## monoclinic Y₄In₄AlGaN₁₀ (P2/m)
HSEsol results
theoretical band gap: 2.4 eV

## hexagonal LiBaBi(112̄0) (P6̄m2), d_slab = 12.1 Å
HSE06 results
theoretical band gap: 0.4 eV

## MgSnSSe (R3m), (11-20) surface, 7.8 Å film
LDA results
theoretical band gap: 1.2 eV

## GaP(110), d_slab = 7.7 Å
HSE06@PBE results
theoretical band gap: 1.9 eV
measured: bulk GaP (F-43m): band gap = 2.2 eV (surface-barrier photoresponse)

## LiAg3Mg2C4O12 (P1)
PBEsol results
theoretical band gap: 1.7 eV

## PtAl2 (I4/mcm), (100) surface, 15.2 Å film
r2SCAN results
theoretical band gap: 0.0 eV
measured: bulk PtAl2 (Fm-3m): band gap = 0 eV (a metal, no gap)

## orthorhombic Sr₃ZrHf₂O₉ (Cmmm)
PW91 results
theoretical band gap: 3.5 eV

## CdHgZnTe3 (P3m1), (11-20) surface, 9.0 Å film
HSEsol results
theoretical band gap: 1.9 eV

## Si(001), d_slab = 13.7 Å, hydrogen termination
HSE06@PBE results
theoretical band gap: 1.7 eV
measured: bulk Si (cubic, Fd-3m): band gap = 1.12 eV (298 K)

## Sb3GaSe2S2Te2, sheet
LDA results
theoretical band gap: 0.2 eV

## anticotunnite Na₂S(010), d_slab = 6.5 Å
HSE06 results
theoretical band gap: 2.7 eV

## orthorhombic TaZrNb₂W₂ (Pmma)
LDA results
theoretical band gap: 0.0 eV

## zircon (ZrSiO₄)
PBEsol results
theoretical band gap: 4.7 eV
measured: band gap = 6.5 eV (body-centred tetragonal, approximate)

## rock-salt GaN (Fm3̄m)
revPBE+D3(BJ) results
theoretical band gap: 0.5 eV
measured: GaN (P63mc): band gap = 3.3 eV (298 K)

## α-quartz SiO₂ (P3₁21)
HSE06+D3(BJ) results
theoretical band gap: 7.7 eV
measured: band gap = 9.0 eV (quartz, approximate)

## SiGe (C2/m), (100) surface, 12.8 Å film, hydrogen-capped
r2SCAN results
theoretical band gap: 1.1 eV
measured: Si0.5Ge0.5 (alloy, amorphous): optical gap = 1.45 eV (film, hydrogenated a-Si,Ge:H, about 50 at.% Ge, glow discharge, Tauc plot)